DFT results

Crystal  Space group  Case  measured  Functional  Remark  Calculated band gap [eV]
BaSiO2S  P4/mmm  external pressure of 10 GPa  -  DFT (PBE)  -  0.00
Pb5C4Ge  Imm2  -  -  TPSS  -  0.00
SnSiO4  R-3m  on the lattice of GeSiO4  -  DFT (PBEsol)  -  4.45
MoSSe  P-6m2  -1% biaxial strain in the (0001) plane  MoSSe (P3m1): optical gap = 1.68 eV (film, 1 layer, photoluminescence)  DFT (PBE)  -  0.78
BiSbS3  R3m  -  -  PBE+D3  -  0.37
Fe2TaNbO8  Imm2  -  -  PBE+U  not the ground state  1.86
ordered BaZr0.5Ti0.5O3  P4/mmm  under biaxial strain of -3% in the (110) plane  unstrained BaZr0.5Ti0.5O3 (alloy, Pm-3m): band gap = 3.3 eV (diffuse reflectance)  DFT (PBE)  -  2.18
W2MoSi6  C222  under biaxial strain of -2.4% in the (010) plane  -  HSEsol  -  0.20
Ca2SeSO6  Pmn21  under biaxial strain of +2.4% in the (001) plane  -  HSE06@PBE  -  5.79
Sr2ZrTiO6  P4/mmm  -  -  PBEsol+U  -  2.15
Ca2ScNbO6  P4/mmm  -  -  B3LYP  -  2.97
Al6PAs3Sb2  Pmm2  -2.4% [010] uniaxial strain  -  r2SCAN+rVV10  -  0.84
Rb3NbO8  I-42m  -  -  PBE0@PBE  -  5.88
TaNbO5  Pm  -  -  GW (G0W0 from PBE)  -  2.97
cubic zirconium monocarbide  -  external pressure of 20 GPa  -  AM05  -  0.00
GaAlO3  R32  -  GaAlO3 (alloy, R-3c): band gap = 6.45 eV (film, XPS energy-loss onset)  HSE06@PBE  -  5.48